First-principles data

1. ZrVW<sub>2</sub> intermetallic [P4/mmm, tetragonal]: LAK density of states within about 0.2 eV of the Fermi level 1.183 states/eV per atom, mean Fermi velocity 4.197 10⁵ m/s
2. CaNi<sub>2</sub>Ga intermetallic [P6<sub>3</sub>/mmc, hexagonal]: WC calculated band gap 0.0 eV
3. magnesium scandium iridium silicide (MgScIrSi) [F-43m, cubic]: MACE-MPA-0 (machine-learned potential) (remark: without LO-TO splitting) highest zone-center phonon frequency 328 cm-1
4. Zr<sub>2</sub>RhZn intermetallic [Fm-3m, cubic]: PET-OMAD-S (machine-learned potential) bulk modulus 137 GPa
5. strontium lead fluoride (SrPbF<sub>6</sub>) [Fm-3m, cubic]: HSE06 calculated band gap 6.2 eV
6. Ti2Pt2Ag2InAl [P-4m2]: PBEsol (remark: without LO-TO splitting) highest zone-center phonon frequency 288 cm-1
7. AgLa intermetallic [Pm-3m, cubic], same cell size and shape as MgLa: HSE03 calculated band gap 0.0 eV; vs measured: unstrained AgLa (Pm-3m): band gap = 0 eV (a metal, no gap)
8. Pd2CuAl3 [P4/mmm]: optB88-vdW formation energy -0.6 eV/atom
9. In<sub>3</sub>Al<sub>2</sub>P<sub>4</sub>As [R3m, rhombohedral]: r2SCAN density 4.118 g/cm³, mean distance to the nearest neighbour 2.459 Å, lattice constant a 4.083 Å, lattice constant c 50.05 Å, mean distance from the In site to its 4 nearest neighbours 2.539 Å
10. Pb<sub>4</sub>AtI<sub>7</sub> [Cm, monoclinic]: rev-vdW-DF2 (remark: doubtful: it includes the strain energy of another functional's geometry) energy of mixing from PbAt2 and PbI2 in the P63mc structure 0.224 meV/atom
11. Rb2PbCd2S4 [C2/m]: PBEsol volume 28 Å³/atom
12. magnesium yttrium nitride (MgY<sub>3</sub>N) [Pm-3m, cubic], (001) plane strained biaxially by +3%: WC volume 23 Å³/atom
13. In<sub>2</sub>GaAlSb<sub>3</sub>As [P1, triclinic]: r²SCAN-L hole mass (harmonic mean over directions) 0.072 m_e, energy of mixing from In3AlSb3As and Ga3AlSb3As in the Cm structure 1.122 meV/atom
14. GeIBr<sub>2</sub> [C2/m, monoclinic], pressure: 4 GPa: HSE06+D3 calculated band gap 2.9 eV
15. HBr phase III [Cmc2<sub>1</sub>, orthorhombic], pressure: 0.5 GPa: HSE06+D3 calculated band gap 6.0 eV
16. Sr3Sc2O5S [P4/mmm], +2.25% biaxial strain in the (001) plane: r²SCAN+D3(BJ) energy relative to the unstrained cell 12.09 meV/atom, mean in-plane stress, positive in tension 5.254 GPa
17. La<sub>3</sub>As<sub>2</sub>Bi [P-3m1, trigonal]: HSEsol calculated band gap 0.0 eV
18. Ti3Pt2Si [P4/mmm]: HSEsol calculated band gap 0.0 eV
19. rubidium sodium scandium telluride (RbNa<sub>2</sub>Sc<sub>3</sub>Te<sub>6</sub>) [Cm, monoclinic]: PBEsol hole mass (harmonic mean over directions) 0.283 m_e, shear modulus (Hill average) 16.78 GPa, Young's modulus (Hill average) 43.15 GPa, Poisson's ratio (Hill average) 0.286, longitudinal speed of sound in a polycrystal 3.438 km/s
20. BeZn<sub>3</sub>S<sub>2</sub>Se<sub>2</sub> [Cmm2, orthorhombic], (001) plane strained biaxially by -0.5%: DD-PBE0 calculated smallest direct gap 3.380 eV
21. Li<sub>3</sub>InMn<sub>4</sub>Sn<sub>4</sub> intermetallic [I4mm, tetragonal]: HSE12s net magnetic moment 1.4 μB/atom
22. cinnabar-type CdTe [P3<sub>1</sub>21, trigonal], ε_[1-100] = -0.5%, uniaxial: PBEsol volume 30 Å³/atom; vs measured: unstrained CdTe (F-43m): volume = 34.01 Å³/atom (diffraction)
23. Fr<sub>2</sub>Ga<sub>2</sub>Sb<sub>2</sub>O [C2/m, monoclinic]: r2SCAN (remark: without LO-TO splitting) highest zone-center phonon frequency 634 cm-1
24. LiPd2Si [Fm-3m]: AM05 volume 13 Å³/atom
25. cobalt germanide (CoGe<sub>2</sub>) [Pnnm, orthorhombic], same cell size and shape as IrGe<sub>2</sub>: HSE12s (remark: doubtful) spin polarisation near the Fermi level 99.68 %
26. BaAg2TiF8 [P2/m], +1.5% biaxial strain in the (100) plane: PBEsol+U calculated band gap 2.1 eV
27. scandium aluminum nitride (Sc<sub>2</sub>AlN<sub>3</sub>) [I4/mmm, tetragonal], pressure: 3 GPa: r2SCAN calculated band gap 0.6 eV
28. In<sub>3</sub>GaN<sub>2</sub>SbAs [Cm, monoclinic]: r²SCAN+SOC volume 21 Å³/atom
29. magnesium strontium fluoride (MgSrF<sub>2</sub>) [R-3m, rhombohedral]: PBEsol density of states within about 0.2 eV of the Fermi level 0.280 states/eV per atom, mean Fermi velocity 5.733 10⁵ m/s, shear modulus (Hill average) 8.89 GPa, Young's modulus (Hill average) 25.03 GPa, elastic constant C11 49.59 GPa, elastic constant C12 46.18 GPa
30. lithium thallium iodide (Li<sub>3</sub>TlI<sub>4</sub>) [Cmmm, orthorhombic]: r2SCAN density 4.752 g/cm³, mean distance to the nearest neighbour 3.083 Å, lattice constant a 9.116 Å, lattice constant b 12.73 Å, lattice constant c 4.413 Å, mean distance from Li to its 6 nearest neighbours 3.118 Å
31. barium strontium gallium silicide (BaSr<sub>3</sub>Ga<sub>4</sub>Si<sub>4</sub>) [P-6m2, hexagonal]: GAM density of states within about 0.4 eV of the Fermi level 0.422 states/eV per atom, energy of mixing from SrGaSi and BaGaSi in the P-6m2 structure 7.311 meV/atom
32. MgMn2O3 [Immm]: PBEsol (remark: not the ground state) formation energy -1.7 eV/atom